Calculated properties

Sn2Au (I4/mmm), biaxial ε∥ = -2.4%, (001) plane by DFT (PBE) => volume 24 Å³/atom; vs observed: unstrained Sn2Au (Pbca): volume 23.88 Å³/atom (diffraction)
SiGe (Pmma) by DFT (PBE) => volume 22 Å³/atom